Calculated properties

| formula | symmetry | system | method | remark | result | observed |
|---|---|---|---|---|---|---|
| Sr2ZrTiO6 | I4/m | - | DFT (PBEsol) | - | volume 13 Å³/atom | - |
| Cs2TiPCl | P-6m2 | - | DFT (r2SCAN) | - | D(E) averaged from about 0.2 eV below to about 0.2 eV above EF 0.536 states/eV per atom; degree of spin polarisation around EF 83.53 %; max. atomic spin moment ms 1.323 μ_B | - |
| MoO3 | - | 2D sheet | DFT (PBE) | - | VBM depth below vacuum 8.5 eV | - |
| In3Al2NSb4 | R3m | - | DFT (PBE) | without LO-TO splitting | highest phonon wavenumber at q = 0 (without LO–TO splitting) 483 1/cm | - |
| Ni3Sn4 | C2/m | (010) plane strained biaxially by +1.6% | DFT (PBE) | - | volume 19 Å³/atom | unstrained Ni3Sn4 (C2/m): volume 17.86 Å³/atom (diffraction) |
| TaMoCo6 | P4/mmm | - | DFT (PBE) | - | length of lattice vector a 3.609 Å; unit-cell edge length c 7.222 Å; density 11.13 g cm⁻³; average nearest-neighbor distance ⟨dNN⟩ 2.527 Å; d_min(Ta–first shell) 2.552 Å; largest Ta–ligand distance in the first coordination shell 2.587 Å | - |
| bcc Au | - | - | DFT (PBEsol) | doubtful | average nearest-neighbor distance ⟨dNN⟩ 2.822 Å; average of the 8 shortest interatomic distances from the Au site 2.822 Å | - |
| TiSiO4 | C2 | +0.5% biaxial strain in the (001) plane | PET-OMat-S (machine-learned potential) | - | volume 21 Å³/atom | - |
| cubic SrTiO3 | Pm-3m | +2% biaxial strain in the (001) plane | DFT-LDA | - | density 5.141 g cm⁻³; average nearest-neighbor distance ⟨dNN⟩ 2.100 Å; d_min(O–first shell) 1.910 Å; largest O–ligand distance in the first coordination shell 1.969 Å; relative change in the (001) interplanar spacing -1.080 % | unstrained SrTiO3 (Pm-3m): density 5.13 g/cm³ (synthetic) |
| WMoAl10 | P312 | at 8 gigapascals | DFT (r2SCAN) | - | (V − V0)/V0 -5.127 % | - |
| Pd3Bi2Se2 | C2/m | - | MACE-MPA-0 (machine-learned potential) | - | volume 23 Å³/atom | - |
| Zr5C2N3 | R-3m | -1.5% biaxial strain in the (0001) plane | DFT (PBE) | - | relative change in the (0001) interplanar spacing 0.951 % | - |
| Sn2S3Se | - | sheet | DFT (r2SCAN) | - | length of lattice vector a 3.713 Å; unit-cell parameter b 6.423 Å; average nearest-neighbor distance ⟨dNN⟩ 2.597 Å; out-of-plane distance between the outermost atoms 3.070 Å | - |
| rock-salt LaTe | - | (110) plane strained biaxially by -0.75% | DFT (r2SCAN) | - | D(E) averaged from about 0.2 eV below to about 0.2 eV above EF 0.674 states/eV per atom; mean Fermi speed 6.645 10⁵ m/s; E_strained − E_unstrained 1.122 meV atom⁻¹; ⟨σ∥⟩ (tension positive) -0.697 GPa | - |
| Li2TaNbO6 | Fm-3m | - | MACE-MPA-0 (machine-learned potential) | - | formation energy from the elements -2.6 eV per atom | - |
| InScMn2O6 | P-3m1 | without spin polarization | DFT (PBEsol) | - | D(E) averaged from about 0.2 eV below to about 0.2 eV above EF 0.653 states/eV per atom; energy referenced to the solution from a ferromagnetic initial guess 1001 meV per Mn atom | - |
| TaSnC2 | P-4m2 | - | DFT (r2SCAN) | - | total density of states (TDOS) at EF 0.379 states/eV per atom; mean Fermi speed 5.529 10⁵ m/s | - |
| Al4AsPSb2 | P1 | - | PET-OMat-S (machine-learned potential) | - | polycrystalline longitudinal sound velocity 5.374 km/s; transverse elastic wave velocity in the polycrystal 3.082 km/s; elastic Debye temperature θD 344.5 K | - |
| W2Se3Te | - | 2D sheet | DFT-LDA | doubtful | VBM depth below vacuum 5.5 eV | - |
| Y3ScIn4Al4N12 | P3m1 | - | DFT (PBE) | - | theoretical Eg^dir 1.758 eV | - |
| GaAlO3 | Cm | at 3 gigapascals | PBEsol+D3(BJ) | doubtful | harmonic average of the effective mass of holes over crystal directions 3.443 mₑ | - |
| VNbC2 | R-3m | - | DFT (PBE) | - | volume 10 Å³/atom | - |
| KBiSn2O6 | Amm2 | under uniaxial strain of +1% in the [010] direction | DFT-LDA | - | theoretical electronic band gap 0.5 eV | - |
| K2TlScBr6 | Fm-3m | - | DFT (PBE) | - | theoretical electronic band gap 2.7 eV | - |
| Na2Be3S4 | P-6m2 | - | DFT (PBEsol) | - | static dielectric constant ε0 7 | - |
| MnInAl | Fmmm | (010) plane strained biaxially by -2.4% | PET-OMat-S (machine-learned potential) | - | volume 18 Å³/atom | - |
| rock-salt ZrC | Fm-3m | (110) plane strained biaxially by +1.6% | DFT (PBEsol) | - | volume 13 Å³/atom | unstrained ZrC (Fm-3m): volume 12.98 Å³/atom (298 K, diffraction) |
| PbHf3O4H6 | Fm-3m | at 12 gigapascals | SevenNet-0 (machine-learned potential) | - | volume 10 Å³/atom | - |
| Ga3Al4P7 | R3m | R3m order with 43% unlike pairs | DFT (PBEsol) | - | theoretical Eg^dir 1.865 eV | - |
| MgGeZn2O4 | P-42m | - | DFT (PBEsol) | doubtful: it includes the strain energy of another functional's geometry | formation energy from the elements -1.6 eV per atom | - |
| Hf2ZrSe6 | P-3m1 | +2.4% biaxial strain in the (0001) plane | DFT (r2SCAN) | - | theoretical electronic band gap 0.5 eV | - |
| InGaAl2N4 | P3m1 | - | hybrid DFT (HSE06) | - | theoretical Eg^dir 2.311 eV | - |